crystal	symmetry	system	measured	theory	remark	result
IrBiSe	P2$_1$/c	-	-	LDA	-	mean density of states in a window of roughly ±0.4 eV centred on E$_F$ 0.190 states/eV per atom
Hf$_5$ZrVN$_7$	R3m	O$_{\mathrm{N}}$ defect (site 6 of 7), x_O = 4.76%	-	r2SCAN	-	unit-cell edge length a 3.202 Å; unit-cell edge length c 53.93 Å; average of the 6 shortest interatomic distances from the doping site 2.362 Å
BaCa (001) surface	P4/nmm	9.0-Å-thick slab	-	HSE06	-	work function 2.24 eV
TaSn$_2$ (100) surface	Fddd	5.6-Å-thick slab	-	PET-MAD-S 1.6 (machine-learned potential)	-	γ$_{surf}$ 1.11 J/m2
ScCoP	P31m	neutral V$_{\mathrm{Co}}$ defect, 27-atom host supercell, chemical potentials taken from the elemental phases	-	WC	doubtful: it includes the strain energy of another functional's geometry	E$_f$ 1.28 eV
KGdTe$_4$ (100) surface	P4/nbm	13.5-Å-thick slab	-	HSE12s	-	ionisation energy 4.98 eV
Zn$_2$GaPN$_4$	Pmn2$_1$	-	-	LDA	-	CBM effective mass 0.32 m0
ZnIn$_2$Se$_4$	P-42m	-	ZnIn2Se4 (phase not stated): band gap 1.82 eV (single crystal, photoelectric measurements)	sX-LDA	-	calculated widest band gap in the vicinity of the Fermi level 1.501 eV; calculated HOMO-LUMO gap 1.501 eV
Ti$_3$GeO$_8$	P2	neutral Ge$_{\mathrm{Ti}}$ defect (site 3 of 3), supercell of 24 atoms	-	HSEsol	-	calculated widest band gap in the vicinity of the Fermi level 3.751 eV; calculated HOMO-LUMO gap 3.751 eV
Zr$_2$Ag$_3$	I4/mmm	Nb$_{\mathrm{Zr}}$ defect, substituted fraction x = 1/10	-	r2SCAN	-	average of the 14 shortest interatomic distances from the doping site 3.223 Å; change in average atomic volume -1.403 %
AuAgS$_4$	P2/c	Se$_{\mathrm{S}}$ defect (site 1 of 2), substituted fraction x = 1/16	-	LDA	doubtful: it includes the strain energy of another functional's geometry	energy of substitution 0.34 eV
SrScCuTe$_3$ (010) surface	P2$_1$/m	8.4-Å-thick slab	-	r2SCAN	-	ionisation energy 4.96 eV
Mg2Si	P4/nmm	(100) surface, 6.2 Å film	bulk Mg2Si (Fm-3m): band gap 0.77 eV (extrapolated to 0 K)	r2SCAN+rVV10	-	calculated band gap E$_g$ 0.00 eV
Ta2N	P-31m	Sr substituting for Ta, 1 in 18	-	HSE06	-	mean density of states in a window of roughly ±0.4 eV centred on E$_F$ 0.248 states/eV per atom
TaW2Mo	Immm	(010) surface, 4.5 Å film	-	r2SCAN	-	mean density of states in a window of roughly ±0.2 eV centred on E$_F$ 1.183 states/eV per atom
CuKC2	P42/mmc	rubidium atom occupying a potassium lattice site, 1 in 8	-	r2SCAN	-	calculated widest band gap in the vicinity of the Fermi level 2.037 eV; calculated HOMO-LUMO gap 2.037 eV